DFT results

r2SCAN+rVV10 predicts that face-centered cubic W has a volume of 16.0 Å³/atom. As measured, W (Im-3m) has a volume of 15.85 Å³/atom (diffraction).